First-principles data

PBE predicts that LiPtAl2 (Fm-3m) (compare: mixture) has a PBE-optimized volume of 14.11 Å³ per atom and a GGA-PBE formation energy E_form of -0.822 eV atom⁻¹. Experiment gives it a volume of 13.44 Å³/atom (diffraction).